DFT results

TaTi$_2$SiC$_4$ [P3m1, no. 156], uniaxially strained by -1.6% along [0001] by DFT-PBEsol (remark: without LO-TO splitting) -> highest Γ-point phonon frequency 757 cm-1
MgMnCo$_4$Au$_2$N$_2$ [I4/mmm, no. 139] by PET-OMat-S (machine-learned potential) -> ΔE$_f$ -0.18 eV atom⁻¹
CsInSe$_2$ [I$\bar{4}$m2, no. 119] by SG4 -> average electron effective mass 0.17 mₑ
Hf$_3$N$_4$ [R$\bar{3}$m, no. 166] by DD-r²SCANH -> calculated direct gap E$_g$,dir 2.541 eV; vs experimental value: Hf3N4 (I-43d): band gap = 2.05 eV (soft X-ray absorption and emission spectroscopy)
pyrochlore Lu$_2$Ge$_2$O$_7$ [Fd$\bar{3}$m, no. 227] by HISS+SOC -> calculated E$_{gap}$ 6.41 eV
tetragonal GeO$_2$, +6.75% shear deformation between [001] and [110] by AM05 -> strain-induced change in total energy 18.82 meV per atom, τ$_{shear}$ 9.415 GPa
WRuIr$_2$ [Cmcm, no. 63] by PET-MAD-S 1.6 (machine-learned potential) -> polycrystalline shear modulus in the Voigt-Reuss-Hill approximation 172.0 GPa, Hill Young's modulus E$_H$ 428.7 GPa, Poisson's ratio (Hill) 0.246, longitudinal sound speed in the polycrystalline material 5.129 km/s, aggregate shear-wave velocity V$_S$ 2.977 km/s, Debye temperature from elastic constants 405.0 K
Ba$_2$RhVO$_6$ [Fm$\bar{3}$m, no. 225], with the lattice vectors of Ba$_2$RhTaO$_6$ by DFT-r2SCAN -> calculated E$_{gap}$ 0.40 eV
B5PAsSb3 [R3m] by SevenNet-0 (machine-learned potential) -> polycrystalline shear modulus in the Voigt-Reuss-Hill approximation 46.92 GPa, Hill Young's modulus E$_H$ 125.3 GPa, elastic stiffness constant C$_{11}$ 200.0 GPa, elastic stiffness constant C$_{12}$ 99.97 GPa, elastic stiffness constant C$_{13}$ 82.85 GPa, elastic stiffness constant C$_{33}$ 208.1 GPa
VWCu$_2$ [Cmmm, no. 65], with the lattice vectors of VWIr$_2$ by DFT-r2SCAN -> DOS within ~0.2 eV of E$_F$ 1.025 states/eV per atom, mean Fermi velocity ⟨v$_F$⟩ 2.786 10⁵ m/s, orientationally averaged unscreened plasma frequency 4.775 eV, ρ$_{0λ}$ averaged over transport directions 8.267 10⁻¹⁶ Ω m²
Y$_2$ZnIn [Fm$\bar{3}$m, no. 225], biaxially strained by +1.5% in the (110) plane, cell otherwise fixed by TASK -> DOS within ~0.2 eV of E$_F$ 0.561 states/eV per atom, mean Fermi velocity ⟨v$_F$⟩ 4.756 10⁵ m/s
BeCd$_2$Te$_3$ [P3m1, no. 156], biaxial ε$_∥$ = -1.2%, (0001) plane by mBEEF -> strain-induced change in total energy 2.728 meV per atom, ⟨σ$_∥$⟩ (tension positive) -1.005 GPa
SrPdCuGe2 [I-4m2] by DFT-r2SCAN -> DOS within ~0.2 eV of E$_F$ 0.449 states/eV per atom, orientationally averaged unscreened plasma frequency 5.504 eV, Drude ħω_p (ab-plane component) 5.152 eV, free-carrier plasma energy in the c direction 6.148 eV, ρ$_{0λ}$ averaged over transport directions 12.04 10⁻¹⁶ Ω m², resistivity–mean free path product in the basal plane 12.71 10⁻¹⁶ Ω m²
NiAl [P2$_1$3, no. 198] by DFT-r2SCAN -> crystal density 5.938 g/cm³, average nearest-neighbor distance ⟨d$_{NN}$⟩ 2.389 Å, a-axis length 4.576 Å, mean distance between the aluminum site and the 7 closest atoms 2.452 Å; vs experimental value: NiAl (B2, Pm-3m): density = 5.9 g/cm³ (approximate)
WRu$_3$ [P6$_3$/mmc, no. 194] by DFT-r2SCAN -> room-temperature resistivity 28.5 μΩ cm
MgHg$_2$BeTe$_4$ [P$\bar{4}$m2, no. 115] by DFT-PBEsol -> bulk elastic modulus 44 GPa